Simulation summary

crystal & space group & case & method & remark & result & expt. \\
\hline
rock-salt YN & Fm-3m, no. 225 & -3% [110] uniaxial strain & LDA & - & cell volume per atom 13.7 Å³/atom & unstrained YN (Fm-3m): volume 14.50 Å³/atom (diffraction) \\
cubic HgSO4 & F-43m, no. 216 & - & TPSS & - & calculated direct band gap 1.867 eV & - \\
monoclinic CsRbI8 & Pc, no. 7 & - & PBE & - & unit-cell parameter a 10.73 Å; cell length b 9.134 Å; lattice constant c 11.51 Å; mass density 3.940 g/cm³; mean nearest-neighbour distance 3.104 Å; β (conventional cell) 112.8 degrees & - \\
cubic Mn3RhN & Pm-3m, no. 221 & external pressure of 3 GPa & PBE & - & density of states within about 0.2 eV of the Fermi energy 1.359 states/eV per atom & - \\
monoclinic Y3Sc2InN6 & Cm, no. 8 & - & r²SCAN & - & heat of formation -1.70 eV atom⁻¹ & - \\
orthorhombic CsRbSnBrI5 & Imm2, no. 44 & - & PET-MAD-S 1.6 (machine-learned potential) & without LO-TO splitting & maximum zone-center phonon frequency (no LO-TO splitting) 185 1/cm & - \\
Ag3Cu2In & P-6m2 & - & PW91 & doubtful & density of states within about 0.2 eV of the Fermi energy 0.243 states/eV per atom & - \\
Ga4AlN5 & R3m & +1.12% shear strain between [1-100] and [0001] & GFN1-xTB (tight binding) & - & strain-induced change in total energy 0.239 meV atom⁻¹; shear stress τ 0.536 GPa & - \\
GeSb2Te4 & - & 2D sheet & rev-vdW-DF2 & - & calculated band-gap energy 0.37 eV & - \\
trigonal Ge3Si2C & P3m1, no. 156 & - & MACE-MPA-0 (machine-learned potential) & - & heat of formation 0.35 eV atom⁻¹ & - \\
hexagonal CO2 & P6222, no. 180 & - & PW91 & - & cell volume per atom 8.3 Å³/atom & CO2 (Pa-3): volume 14.82 Å³/atom (150 K, diffraction) \\
monoclinic Ga7P4As2Sb & Cm, no. 8 & - & GFN1-xTB (tight binding) & - & Debye temperature derived from elastic moduli 318.1 K & - \\
wurtzite ZnO & P63mc & +1.5% uniaxial strain along [0001] & PBEsol & - & unit-cell parameter a 3.216 Å; lattice constant c 5.295 Å; mass density 5.699 g/cm³; mean nearest-neighbour distance 1.973 Å; shortest Zn nearest-neighbour distance 1.973 Å; longest Zn bond length in the first coordination shell 1.980 Å & unstrained ZnO (P63mc): a = 3.24, c = 5.18 Å (298 K), density 5.606 g/cm³ (bulk) \\
trigonal BaSrReSnO6 & P3m1, no. 156 & using the BaSrMnSnO6 cell parameters & PBEsol & - & max. atomic spin moment ms 1.379 μB & - \\
monoclinic TaNbO5 & Cm, no. 8 & - & PBE & doubtful: it relaxed to a cell whose proportions differ from the given one's by over 8% & harmonic average of the effective mass of holes over crystal directions 1.272 m0 & - \\
tetragonal Ca2TiPbO6 & P4/mmm, no. 123 & - & r²SCAN & without LO-TO splitting & maximum zone-center phonon frequency (no LO-TO splitting) 826 1/cm & - \\
Ga4Te2SeS & - & 2D sheet, uniaxial strain εxx = +1%, x ∥ shortest lattice vector & PBEsol & doubtful & EA 4.15 eV & - \\
rhombohedral PbSnSeTe & R3m, no. 160 & - & PBEsol & - & heat of formation -0.40 eV atom⁻¹ & - \\
trigonal CdHgSSe & P3m1, no. 156 & -1.5% [11-20] uniaxial strain & PBE & - & strain-induced change in total energy 0.852 meV atom⁻¹; tension-positive uniaxial stress -0.612 GPa & - \\
In2AlAs2Sb & Imm2 & +2.4% uniaxial strain along [001] & PBE & - & calculated band-gap energy 0.00 eV & - \\
tetragonal SnGeSi6 & P-42m, no. 111 & - & r²SCAN & - & heat of formation 0.08 eV atom⁻¹ & - \\
orthorhombic YAl2N3 & Immm, no. 71 & - & WC & - & calculated direct band gap 2.001 eV & - \\
orthorhombic Sc2ZrAs2Se2 & Pmmm, no. 47 & biaxial ε∥ = +3%, (010) plane & PET-OMat-S (machine-learned potential) & - & strain-induced change in total energy 24.47 meV atom⁻¹; avg. in-plane stress (+ = tension) 5.256 GPa & - \\
tetragonal NiCu2Hg & P4/mmm, no. 123 & - & PET-OMat-S (machine-learned potential) & - & elastic stiffness constant C44 57.22 GPa; Poisson's ratio νH in the Hill approximation 0.350; polycrystalline P-wave velocity 4.067 km s⁻¹; transverse elastic wave velocity in the polycrystal 1.952 km s⁻¹; Debye temperature derived from elastic moduli 272.5 K & - \\
orthorhombic MgH2 & Imma, no. 74 & starting from the Imma phase & WC & - & calculated direct band gap 3.099 eV & - \\
FeRhAl2 & Fm-3m & on the lattice of LiRhAl2 & PET-OMat-S (machine-learned potential) & - & polycrystalline P-wave velocity 5.681 km s⁻¹; transverse elastic wave velocity in the polycrystal 3.370 km s⁻¹; Debye temperature derived from elastic moduli 464.3 K & - \\
trigonal MgCdZnS3 & P3m1, no. 156 & - & PBE & without LO-TO splitting & maximum zone-center phonon frequency (no LO-TO splitting) 358 1/cm & - \\
CoAgSi2 & Pmc21 & -3% biaxial strain in the (100) plane & MACE-MPA-0 (machine-learned potential) & doubtful: it relaxed to a cell whose proportions differ from the given one's by over 8% & strain-induced change in total energy 8.651 meV atom⁻¹; avg. in-plane stress (+ = tension) -3.474 GPa & - \\
RuCo & Cm & - & PET-OMat-S (machine-learned potential) & - & cell volume per atom 12.3 Å³/atom & - \\
orthorhombic MgPb2Se2Te & Imm2, no. 44 & biaxial ε∥ = +0.75%, (010) plane & PBEsol & - & unit-cell parameter a 4.243 Å; cell length b 6.158 Å; lattice constant c 12.90 Å; mass density 7.138 g/cm³; mean nearest-neighbour distance 2.905 Å; shortest Pb nearest-neighbour distance 2.977 Å & - \\
monoclinic MgZnSi2O6 & Cm, no. 8 & +2% [010] uniaxial strain & PET-OMat-S (machine-learned potential) & - & strain-induced change in total energy 3.922 meV atom⁻¹; tension-positive uniaxial stress 5.781 GPa & - \\
rhombohedral Li2ScVRh4 & R-3m, no. 166 & - & PET-OMat-S (machine-learned potential) & - & GH 52.14 GPa; Young's modulus (Voigt–Reuss–Hill average) 139.0 GPa; elastic stiffness constant C11 208.3 GPa; elastic stiffness constant C12 104.2 GPa; elastic stiffness constant C13 102.3 GPa; elastic stiffness constant C33 213.3 GPa & - \\